Computed values

When stannite-type SnZnCu2S4 is calculated with rSCAN (remark: doubtful: it includes the strain energy of another functional's geometry), the E_f is -0.59 eV per atom. In the lab, SnZnCu2S4 (I-4) shows a formation enthalpy of -468 kJ/mol (at 298 K, by reaction calorimetry from simple sulphides).
We ran DFT-PBEsol on K2TiWO6 in Amm2 and found that its E_f is -2.44 eV per atom.
When orthorhombic GeSiO4 in Pmmm is calculated with DFT-PBE, the E_f is -2.07 eV per atom.
We ran PET-MAD-S 1.6 (machine-learned potential) on Ti2TaNbN4 in P2/m and found that its E_f is -1.55 eV per atom.
When hexagonal Sr2NaAsCl2 in P-6m2 is calculated with DFT-PBEsol, the E_f is -1.61 eV per atom.
When fluorite-type NiSi2 is calculated with DFT (r2SCAN), the E_f is -0.35 eV per atom. When it is measured, the formation enthalpy is -0.299 eV/atom (298 K).
When trigonal SnSiGe2 in P3m1 (P3m1 chemical order, 17% hetero-pairs) is calculated with PET-OMAD-S (machine-learned potential), the E_f is 0.07 eV per atom.
When Sn2C5Si in R3m is calculated with DFT-PBE, the E_f is 1.08 eV per atom.